First-principles data

MnBi<sub>2</sub>Te<sub>4</sub>, 2D sheet, +1.6% biaxial strain in its plane by PBE+U => total magnetic moment per atom 0.7 μB per atom
NbV3O8 [Cmmm], +4.5% shear strain between [001] and [100] by SCAN => total magnetic moment per atom 0.3 μB per atom
FePd<sub>3</sub>B<sub>4</sub> [Pm, monoclinic] by DFT (PBEsol) => total magnetic moment per atom 0.1 μB per atom
CrFeO<sub>3</sub> [R3c, rhombohedral] by PBEsol+U => total magnetic moment per atom 0.0 μB per atom
Co<sub>4</sub>TlGaO<sub>7</sub> [P6<sub>3</sub>/mmc, hexagonal] by PBE+U => total magnetic moment per atom 0.0 μB per atom
MnHfO<sub>3</sub> [R-3, rhombohedral] by DFT (PBEsol) => total magnetic moment per atom 0.0 μB per atom
VOCl, 2D sheet, -1% biaxial strain in its plane by DFT (r2SCAN) => total magnetic moment per atom 0.7 μB per atom
Co<sub>2</sub>Zn<sub>2</sub>Nb<sub>2</sub>O<sub>9</sub> [P-3c1, trigonal] by DFT (r2SCAN) => total magnetic moment per atom 0.4 μB per atom
AsVSe<sub>4</sub> [P-6m2, hexagonal] by optB88-vdW => total magnetic moment per atom 0.2 μB per atom
Mn<sub>6</sub>FeNi<sub>7</sub> [P4/mmm, tetragonal], -4.5% biaxial strain in the (001) plane by PW91 => total magnetic moment per atom 2.2 μB per atom
Fe<sub>2</sub>Pd<sub>3</sub> [I4/mmm, tetragonal] by DFT (r2SCAN) => total magnetic moment per atom 1.5 μB per atom
Lu<sub>2</sub>Mn<sub>2</sub>O<sub>7</sub> [Fd-3m, cubic] by r2SCAN+rVV10 => total magnetic moment per atom 0.5 μB per atom [experiment: saturation moment per atom = 0.4727 μB (powder, 5 K, magnetization versus field)]
HgMnS2 [R3m] by DFT (LDA) (remark: not the ground state) => total magnetic moment per atom 1.2 μB per atom
Mn<sub>2</sub>AsCl [P4mm, tetragonal], -1.2% biaxial strain in the (001) plane by rev-vdW-DF2 => total magnetic moment per atom 0.0 μB per atom
TiPtAl<sub>2</sub> [Fm-3m, cubic] by WC => total magnetic moment per atom 0.5 μB per atom
MnSe<sub>2</sub> [Pnma, orthorhombic] by DFT (LDA) => total magnetic moment per atom 0.0 μB per atom [experiment: MnSe2 (P-3m1): saturation moment per atom = 1.3 μB (monolayer, film, approximate, MBE-grown on GaSe-seeded GaAs)]
Fe<sub>2</sub>CoMn [R3m, rhombohedral] by DFT (r2SCAN) => total magnetic moment per atom 2.5 μB per atom
La<sub>2</sub>TiFeO<sub>6</sub> [P4/mmm, tetragonal] by DFT (PBEsol) => total magnetic moment per atom 0.3 μB per atom
La<sub>2</sub>MnAlO<sub>6</sub> [P4/mmm, tetragonal] by DFT (PBE) => total magnetic moment per atom 0.4 μB per atom
Ti3Ru2Al3 [Pmm2], +1.6% uniaxial strain along [100], other dimensions held by DFT (PBEsol) => total magnetic moment per atom 0.1 μB per atom
Pb<sub>2</sub>TiNbO<sub>6</sub> [P4/mmm, tetragonal] by DFT (PBE) => total magnetic moment per atom 0.0 μB per atom
PdFe [Pm-3m] by DFT (r2SCAN) (remark: not the ground state) => total magnetic moment per atom 1.8 μB per atom [experiment: PdFe (disordered fcc, Fm-3m): saturation moment per atom = 1.5 μB (298 K, atomically disordered)]
CaCu<sub>3</sub>Sn<sub>4</sub>O<sub>12</sub> [Im-3, cubic] by DFT (PBE) => total magnetic moment per atom 0.1 μB per atom
Hf<sub>2</sub>Ti<sub>2</sub>N<sub>3</sub> [R3m, rhombohedral] by DFT (LDA) => total magnetic moment per atom 0.0 μB per atom